Calculated properties

M-O₄TaY, at 3 GPa by DFT-LDA → volume per atom 11.6 Å³/atom; vs expt.: O4TaY (P2/c) at ambient pressure: volume = 12.22 Å³/atom (diffraction)
MgPb₄S₄Se (space group R-3m, #166) by MACE-MPA-0 (machine-learned potential) → wavenumber of the lowest-lying optical phonon at the Brillouin zone centre (negative if imaginary) 26.61 cm^-1
CGeSi₄ (space group P3m1, #156) by GFN1-xTB (tight binding) → volume per atom 18.8 Å³/atom
SrPbSn2O6 (space group Imm2) by GGA-PBEsol → m_e* 0.58 m0
AlNi₃ (space group Fm-3m, #225) by optPBE-vdW (remark: without LO-TO splitting) → ω_max(Γ) 309 cm^-1
As₄BeCdGe₂ (space group I-4, #82) by SevenNet-0 (machine-learned potential) (remark: without LO-TO splitting) → ω_max(Γ) 410 cm^-1
Na2Ag2Cl3Br (space group P4/mmm) by GGA-PBEsol → m_e* 0.28 m0
HSe₂Y (space group P2₁/m, #11) by vdW-DF2 → m_e* 1.45 m0
LaTiTaO6 (space group P-31c) by MACE-MPA-0 (machine-learned potential) → volume per atom 13.8 Å³/atom
BaBiMg₂Sb (space group P3m1, #156) by GLLB-SC → m_e* 0.34 m0
GaAl3P2Sb2 (space group R3m) by N12 → theoretical band gap 0.00 eV
chalcopyrite CuGaS2 (space group I-42d), +1.5% biaxial strain in the (001) plane, other dimensions held by r2SCAN meta-GGA → theoretical band gap 1.09 eV; vs expt.: unstrained CuGaS2 (I-42d): band gap = 2.47 eV (295 K, E0(A) transition)
CH₄ (space group C2/c, #15), at 8 GPa by PBEsol+D3(BJ) → wavenumber of the lowest-lying optical phonon at the Brillouin zone centre (negative if imaginary) 163.0 cm^-1
GeSi₂Sn (space group Fmm2, #42), at 3 GPa by GFN1-xTB (tight binding) → volume per atom 25.0 Å³/atom
ScSnTe (space group P4/nmm, #129), at 2 GPa by PET-OMat-S (machine-learned potential) (remark: without LO-TO splitting) → ω_max(Γ) 203 cm^-1
AgAl₄LaS₈ (space group R3m, #160) by GGA-PBEsol → volume per atom 20.0 Å³/atom